compound, symmetry, case, functional, remark, result, experiment
langasite-type Ba3Ga3Si2NbO14, -, -, HSE06@PBE, -, calculated smallest direct gap 5.660 eV, -
HP3-silicon disulfide, -, -, PBE+D3(BJ), -, D_calc 2.401 g/cc; mean NN distance 2.141 Å; unit-cell edge length a 5.396 Å; unit-cell parameter c 8.759 Å; shortest interatomic distance involving Si 2.141 Å, "a = 5.42, c = 8.718 Å (X-ray diffraction); SiS2 (orthorhombic, Ibam): density = 2.04 g/cm³"
Al3PAsSb, "Imm2, #44", -, GW (G0W0@PBEsol), -, calculated energy gap 1.65 eV, -
Al4PAs3, R3m, -3% biaxial strain in the (0001) plane, LDA, -, calculated smallest direct gap 2.077 eV, -
layered lithium cobalt oxide, "R-3m, #166", -, PW91, -, calculated energy gap 1.14 eV, -
Mg2ZnCl6, "C2/m, #12", +2% equibiaxial strain in (100), LDA, -, energy relative to the unstrained structure 2.791 meV per atom; average of the two in-plane principal stresses (tension taken as positive) 1.039 GPa, -
MoSSe, -, "nanosheet, in-plane uniaxial ε = +0.5%, ⊥ shortest lattice translation", Stillinger-Weber (force field), -, energy relative to the unstrained structure 0.222 meV per atom; uniaxial stress (tension positive) 0.480 N/m, -
Ba2FeTaO6 (barium iron tantalate), "P4/mmm, #123", FM ordering, r²SCAN, -, mean density of states in a window of roughly ±0.4 eV centred on EF 0.103 states/eV per atom; spin polarization near EF -53.91 %; maximum atom-resolved spin moment 3.943 Bohr magnetons, -
CdZnW2O8, P2, -, TPSS, -, calculated energy gap 2.92 eV, -
RuGe, "P6_3/mmc, #194", -, PET-OMat-S (machine-learned potential), -, relative energy vs. the P213 polymorph 511.5 meV per atom, -
Cu2CdSiO4, P-3m1, -, SevenNet-0 (machine-learned potential), -, elastic modulus C11 141.6 GPa; elastic modulus C12 101.3 GPa; elastic modulus C13 128.7 GPa; elastic modulus C33 383.6 GPa; elastic modulus C44 -18.77 GPa, -
HfAsI, "P3m1, #156", +2% biaxial (0001) strain at constant perpendicular cell length, HSE06, "doubtful: the step to a band edge, which was taken from another method's bands, may not hold here", calculated energy gap 2.12 eV, -
TaCr2, "P6_3/mmc, #194", -1.2% equibiaxial strain in (11-20), PET-OMAD-S (machine-learned potential), -, cell volume per atom 13.3 Å³ per atom, unstrained TaCr2 (P63/mmc): volume = 14.11 Å³/atom (diffraction)
MgZn4S3Se2, R3m, -, revPBE, -, calculated energy gap 1.87 eV, -
rock-salt sodium bromide, -, -1.5% equibiaxial strain in (111), PBE, -, lowest zone-center optical phonon frequency (negative if imaginary) 129.0 1/cm; mean high-frequency relative permittivity 2.855; static refractive index n(0) averaged over directions 1.690; optical birefringence (extraordinary minus ordinary) 0.003, "unstrained NaBr (Fm-3m): electronic permittivity = 2.62 (square of refractive index, labelled sodium D line), refractive index = 1.616 (at 2000 nm)"
TaNbP4, "Cm, #8", -, PET-OMat-S (machine-learned potential), -, cell volume per atom 16.2 Å³ per atom, -
Sn3Si2GeO12, "P2, #3", under an applied pressure of 2.5 GPa, PBE, -, calculated energy gap 2.00 eV, -
MgTeO4, "Cmcm, #63", -, LDA, doubtful: it includes the strain energy of another functional's geometry, formation enthalpy -1.78 eV/atom, -
ZrSi4GeN8, "I-4, #82", +1.6% equibiaxial strain in (001), LDA, -, calculated smallest direct gap 2.265 eV, -
HfZrN2, "P-6m2, #187", +3.6% uniaxial strain parallel to [0001], PBE, -, cell volume per atom 12.2 Å³ per atom, -
SiSn, "P6_3/mmc, #194", -, PBEsol, -, Hill shear modulus 37.24 GPa; polycrystalline Young's modulus (Hill) 92.98 GPa; elastic modulus C11 117.8 GPa; elastic modulus C12 39.37 GPa; elastic modulus C13 28.42 GPa, -
SrPbIr2O6, "Pmn2_1, #31", -, PBE, -, cell volume per atom 12.7 Å³ per atom, -
Ti4C3N, "Pm-3m, #221", -, r²SCAN, -, mean density of states in a window of roughly ±0.2 eV centred on EF 0.201 states/eV per atom, -
WMoO6, "P4/mmm, #123", under an applied pressure of 2.5 GPa, r²SCAN, -, calculated smallest direct gap 0.582 eV, -